Simulation summary

crystal	space group	case	method	result	experimental value
MnIrGe	P-62m	-	r²SCAN	log moment slope with log volume 0.40; hydrostatic bulk modulus 174 GPa	-
Cu4O(AsO4)2	Pnma	-	r²SCAN	volume 12.2 Å³/atom	volume = 12.16 Å³/atom (diffraction)
Ba3Co(CN)3	P63/m	-	r²SCAN	electron mass (in the ab plane) 0.91 m_e; electron mass (along c) 1.4 m_e	-
Ba-In-Sn compound BaIn2Sn4	Cmmm	119Sn Mössbauer spectrum	r²SCAN	mean isomer shift against CaSnO3 or SnO2 2.43 mm/s	-
Rb3NaTl2Cl6	C2/m	-	r²SCAN	r2SCAN gap without the coupling 4.11 eV	-
Y-Rh-Pd compound Y2RhPd	Pmc21	-	r²SCAN	width of hyperbolic range 0.00 eV; mean interband ε2 from 800 to 2500 nm 34	-
Eu-Pt compound Eu3Pt2	R-3	-	r²SCAN	states at the Fermi level 0.69 per eV per atom	-
Sc-Au-Ga compound Sc3AuGa2	P4/mmm	-	r²SCAN	unscreened plasma energy of free electrons 3.44 eV; least unscreened plasma energy over polarisations 2.76 eV; lowest plasmon 13.46 eV; plasmonic quality −ε1/ε2 at 633 nm 0.13; sunlight absorbed by an opaque piece 42 %; daylight through a 10 nm film 25 %	-
SrFe2F6 (strontium iron fluoride)	C2/m	-	r2SCAN+U	formation energy -3.07 eV/atom	-
Rb4TlAc3O8	R-3m	-	r²SCAN	electrons per atom (filled shells, Ac 6d) 1.2; band centre from the valence band top (filled shells, Ac 6d) -1.71 eV; electrons per atom (filled shells, Ac 5f) 0.5; band centre from the valence band top (filled shells, Ac 5f) -1.29 eV; electrons per atom (filled shells, O 2p) 4.9; band centre from the valence band top (filled shells, O 2p) -1.12 eV	-
Ca-Mg-Sn compound CaMgSn6	P4/mmm	-	r²SCAN	unscreened plasma energy of free electrons 5.91 eV; least unscreened plasma energy over polarisations 5.84 eV; lowest plasmon 13.13 eV; plasmonic quality −ε1/ε2 at 633 nm 1.9; sunlight absorbed by an opaque piece 16 %; daylight through a 10 nm film 18 %	-
BaAl2Si2	Pnma	-	r²SCAN	electrons per atom (filled shells, Ba 5p) 5.9; band centre from the Fermi level (filled shells, Ba 5p) -13.99 eV; electrons per atom (filled shells, Al 3p) 2.1; band centre from the Fermi level (filled shells, Al 3p) -4.12 eV; electrons per atom (filled shells, Si 3p) 3.4; band centre from the Fermi level (filled shells, Si 3p) -2.78 eV	-
Y6FeI10	P-1	-	r2SCAN+rVV10	mean Bader basin volume (Y) 17.3 Å³; mean Bader basin volume (Fe) 32.8 Å³; mean Bader basin volume (I) 47.5 Å³	-
Ag2CuSbSe4	I-42m	-	r2SCAN+rVV10	elastic constant (C11) 64.8 GPa; elastic constant (C12) 49.8 GPa; elastic constant (C13) 52.3 GPa; elastic constant (C33) 77.4 GPa; elastic constant (C44) 17.3 GPa; elastic constant (C66) 22.6 GPa	-
La-Ni-Rh-Zn compound LaNiRhZn	R3m	-	r²SCAN	formation energy -0.48 eV/atom	-
Sc8Se (scandium selenide)	P-62m	-	r²SCAN	nearest neighbours (Sc–Se) 2.80 Å; nearest neighbours (Sc–Sc) 3.10 Å	-